Computed values

Calculations on a 2D sheet of Hf₂ZrTiS₈ with HSE06 hybrid DFT yield a VBM depth below vacuum of 6.84 eV.

Calculations on a (112̄0)-oriented surface of trigonal ordered Ge₀.₇₅Si₀.₂₅ (space group P3m1) (5.9 Å film, hydrogen-capped) with HSE06 hybrid DFT yield an EA of 2.75 eV.

Calculations on CsRbSnClI5 (space group Imm2) with GGA-PBEsol yield a density of 4.524 g cm⁻³, an average nearest-neighbor distance of 3.024 Å, a lattice constant a of 8.100 Å, a unit-cell edge length b of 8.140 Å, a lattice constant c of 11.21 Å and a Cs–neighbour distance averaged over the 12 closest atoms of 4.030 Å.

With GGA-PBEsol, we obtain for a (010)-oriented surface of monoclinic Ga₃AlPAs₃ (space group Cm) (9.9 Å film) a γ_surf of 0.76 J/m².

Measurements on Mo (Im-3m) find a plasma energy of 7.2 eV (295 K, Drude fit). Measurements on Mo (Im-3m) find a product of resistivity and mean free path of 6.2 10⁻¹⁶ Ω m² (film, 295 K, by Fuchs' model, Fuchs-Sondheimer fit of resistivity against thickness). With GGA-PBEsol, we obtain for Mo (space group Im-3m) a density of states within about 0.4 eV of the Fermi energy of 0.640 states/eV per atom, a directionally averaged bare plasma frequency of 8.835 eV and a direction-averaged ρλ of 5.865 10⁻¹⁶ Ω m².

Calculations on a (001)-oriented surface of orthorhombic Ru₂Pt (space group Immm) (8.2 Å film) with GGA-PBEsol yield a density of states within about 0.2 eV of the Fermi energy of 1.602 states/eV per atom.

Calculations on a (001)-oriented surface of C54 TiGe₂ (4.4 Å film) with GGA-PBE yield an average nearest-neighbor distance of 2.599 Å, a film thickness (nucleus to nucleus) of 2.385 Å and a shortest nearest-neighbor distance of 2.599 Å.

With GGA-PBE, we obtain for Si2GeSn (space group P3m1) (remark: doubtful) a density of states within about 0.4 eV of the Fermi energy of 0.087 states/eV per atom.

With PET-MAD-S 1.6 (machine-learned potential), we obtain for InGaAs2 (space group Cm) an atomic volume of 25.6 Å3/atom.

Calculations on a (110)-oriented surface of Ni (6.2 Å film) with GGA-PBE yield a net magnetization of 0.70 Bohr magnetons per atom.

With PET-OMAD-S (machine-learned potential), we obtain for a neutral selenium-on-molybdenum antisite defect in hexagonal TaMoS₂Se₂ (space group P6̄m2) (24-atom cell, from the pure elements) (remark: doubtful: it includes the strain energy of another functional's geometry) an energy of formation of 4.62 eV.

Calculations on a 2D sheet of rhombohedral SnSb₂Te₄ (space group R3̄m) (2 layers) with DFT-LDA yield a VBM depth below vacuum of 4.84 eV.

With GGA-PBEsol, we obtain for a (010)-oriented surface of monoclinic ordered Cd₀.₅Zn₀.₅Te (space group Cm) (6.6 Å film) a VBM depth below vacuum of 5.23 eV.

With PET-OMat-S (machine-learned potential), we obtain for a (001)-oriented surface of monoclinic PdNiSi₂ (space group P2₁/m) (11.8 Å film) a γ_surf of 1.42 J/m².

Calculations on rhombohedral Ga₃Al₂NP₄ (space group R3m) with HSE03 yield a calculated electronic gap between occupied and empty levels of 0.185 eV.

With PET-OMat-S (machine-learned potential), we obtain for monoclinic CoAsP (space group P2₁) an atomic volume of 14.4 Å3/atom.